[r2SCAN+rVV10] Rb3Sc2NpS6 (#12): volume per atom = 26 Å3/atom
[r2SCAN+rVV10] ordered Cs1.5Rb0.5MoS4 (#164): volume per atom = 34 Å3/atom
[DFT-r2SCAN] La3RhPd2In3 (P-62m): volume per atom = 24 Å3/atom
[r2SCAN+rVV10] CsBa2SnS4Cl (#14): volume per atom = 31 Å3/atom; vs experimental value: volume 30.44 Å³/atom (153 K, diffraction)
[r2SCAN+rVV10] BaLaRh2Sb2 (#164): volume per atom = 27 Å3/atom
[DFT-r2SCAN] Rh2Pd3Pt2 (#2): volume per atom = 15 Å3/atom
[DFT-r2SCAN] CuAg5Ga4 (#12): volume per atom = 17 Å3/atom
[DFT-r2SCAN] PmAsO4 (#141): volume per atom = 14 Å3/atom
[r2SCAN+rVV10] Rb2SmPuTe4 (#10): volume per atom = 38 Å3/atom
[r2SCAN+rVV10] LiAgPbCl6 (#163): volume per atom = 24 Å3/atom
[DFT-r2SCAN] Ni2PtCu (#119): volume per atom = 12 Å3/atom
[DFT-r2SCAN] Ti3Si4 (#63): volume per atom = 15 Å3/atom
[DFT-r2SCAN] CsEuP4O12 (P21/c): volume per atom = 14 Å3/atom; vs experimental value: volume 13.85 Å³/atom (293 K, diffraction)
[DFT-r2SCAN] CePa2Pu3N6 (#12): volume per atom = 16 Å3/atom
[DFT-r2SCAN] Y4FeAg (#15): volume per atom = 27 Å3/atom
[DFT-r2SCAN] Ca2GeP2 (#36): volume per atom = 22 Å3/atom